DFT results

Formula	Symmetry	Theory	Bulk modulus K [GPa]	measured
spinel iron chromite	-	r2SCAN0	208	bulk modulus = 203.3 GPa (chromite, spinel, single crystal, 298 K, adiabatic)
diamond-cubic germanium	-	vdW-DF-cx	67	bulk modulus = 75 GPa (4-coordinated)
yttrium barium copper oxide	Pmmm	RPBE	89	bulk modulus = 125 GPa (adiabatic; optimal oxygen content, O7-δ)
NaMnF3	Pnma	HSE06+D3	68	-
hcp Tc	P63/mmc	revPBE	290	bulk modulus = 288 GPa (X-ray diffraction in a diamond anvil cell to 67 GPa)
CuSe3Br	Pmna	r2SCAN+D3, Reuss's bound, as under hydrostatic pressure	18	-
scheelite-type barium tungstate	I41/a	PBEsol, Reuss's bound at 300 K, on the crystal relaxed again in that	59	bulk modulus = 52 GPa (scheelite, 300 K, powder x-ray diffraction under pressure)
NaCl-type cesium hydride	-	HSEsol	10	bulk modulus = 8 GPa (NaCl structure)